In4AlSb5 (I-4m2) by r2SCAN meta-GGA (remark: without LO-TO splitting) → highest-frequency Γ mode without LO–TO splitting 305 cm-1
tetragonal GeAs by GAM (remark: without LO-TO splitting) → highest-frequency Γ mode without LO–TO splitting 223 cm-1; vs experiment: GeAs (C2/m): highest zone-centre phonon 308 cm⁻¹ (single crystal, polarized Raman)
Ta3NbW2 (P4/mmm) by DFT (PBEsol) (remark: without LO-TO splitting) → highest-frequency Γ mode without LO–TO splitting 211 cm-1
Hf2ZnN (R-3m), biaxially strained by -1.2% in the (0001) plane by r2SCAN meta-GGA (remark: without LO-TO splitting) → highest-frequency Γ mode without LO–TO splitting 540 cm-1
ScSbNi2O6 (R3) by DFT (PBEsol) (remark: not the ground state; without LO-TO splitting) → highest-frequency Γ mode without LO–TO splitting 664 cm-1; vs experiment: highest zone-centre phonon 723 cm⁻¹ (polycrystal, unpolarised Raman)
CB4Cl6O (R3m), at 3 GPa by HSE06+D3(BJ) (remark: without LO-TO splitting) → highest-frequency Γ mode without LO–TO splitting 2279 cm-1
Ga2AlNAs2 (Cm) by DFT (PBEsol) (remark: without LO-TO splitting) → highest-frequency Γ mode without LO–TO splitting 659 cm-1
Cd3Ga3Bi3SeS2 (Cm) by SevenNet-0 (machine-learned potential) (remark: without LO-TO splitting) → highest-frequency Γ mode without LO–TO splitting 264 cm-1
antiperovskite Sc3InN (Pm-3m), uniaxially strained by -3.6% along [110], zero transverse strain by DFT (PBEsol) (remark: without LO-TO splitting) → highest-frequency Γ mode without LO–TO splitting 543 cm-1
NiAs-type AlAs (P63/mmc), +2% uniaxial strain along [0001] by DFT-LDA (remark: without LO-TO splitting) → highest-frequency Γ mode without LO–TO splitting 357 cm-1; vs experiment: unstrained AlAs (zinc blende, F-43m): highest zone-centre phonon 363 cm⁻¹ (Raman)
Nb2MoZn (P4/mmm), -2.25% uniaxial strain along [110] by r2SCAN meta-GGA (remark: without LO-TO splitting) → highest-frequency Γ mode without LO–TO splitting 254 cm-1
NbV3Ni8 (Immm), ε_biax = +1% in the (001) plane, all other strains zero by DFT (PBEsol) (remark: without LO-TO splitting) → highest-frequency Γ mode without LO–TO splitting 280 cm-1